Computed values

1. CuCoFe2 [I4/mmm]: r2SCAN maximum magnetic moment on an individual atom 2.92 Bohr magnetons, magnetization 1.87 T, unsigned degree of spin polarisation at E_F 50 %, energy of the lowest non-ferromagnetic order relative to the ferromagnetic state 229 meV per magnetic atom
2. Nb3FeS6 [P6322]: r2SCAN maximum magnetic moment on an individual atom 3.26 Bohr magnetons, magnetization 0.00 T, unsigned degree of spin polarisation at E_F 0.00 %, energy of the lowest non-ferromagnetic order relative to the ferromagnetic state -7 meV per magnetic atom; vs experimental value: ordered moment 3.8 μB (for Fe, 4.2 K)
3. Mo2GdCsO8 [Pccm]: r2SCAN+U (remark: the magnetic order is undecided) maximum magnetic moment on an individual atom 6.88 Bohr magnetons, magnetization 0.00 T, energy of the lowest non-ferromagnetic order relative to the ferromagnetic state 0.0 meV per magnetic atom
4. Ba5Cr5O14 [P-3m1]: r2SCAN maximum magnetic moment on an individual atom 2.26 Bohr magnetons, magnetization 0.00 T, energy of the lowest non-ferromagnetic order relative to the ferromagnetic state -83 meV per magnetic atom; vs experimental value: ordered moment 0.9 μB (5-layer polytype, for Cr, 5 K, neutron powder diffraction)